Simulation summary

compound, symmetry, system, functional, average volume per atom [A^3/atom], measured
TlRu(SO4)2, #148, -, DFT (r2SCAN), 13.9, -
CrVO5, P4/n, -, r2SCAN+U, 12.6, -
Cs3As5O9, #157, -, DFT (PBE), 24.2, volume = 21.95 Å³/atom (diffraction)
Ca5Pd3Sb2, #166, -, DFT (PBEsol), 23.2, -
CaMg3, #221, no spin, DFT (PBE), 27.2, -
CsScSnO4, #12, -, DFT (r2SCAN), 17.8, -
Cs5Pr3Te7, #10, -, DFT (PBE), 47.6, -
Rb2K4SbP, #166, -, r2SCAN+rVV10, 34.5, -
Zn5(ClO4)(NO3)9, #1, -, r2SCAN+rVV10, 11.2, -
AgMnFeO4, #13, -, r2SCAN+U, 13.2, -
Y3Ta5C7, R3m, -, DFT (PBE), 13.3, -
ilmenite CdSnO3, R-3, -, r2SCAN+U, 13.0, -
LiYSe2, #166, -, DFT (PBE), 23.3, -
BaYAgTe3, #63, -, r2SCAN+rVV10, 32.0, volume = 31.42 Å³/atom (diffraction)
NaLiBe2F6, #15, -, DFT (PBE), 10.5, -
La4O5Se, #164, -, DFT (PBE), 18.7, -